Calculated properties

* rhombohedral InGaZnO₄ [R3m], +3% [112̄0]/[11̄00] shear strain: mBJ electron effective mass 0.33 electron masses; vs experimental value: unstrained InGaZnO4 (R-3m): electron mass = 0.2 m_e (Seebeck coefficient against carrier density)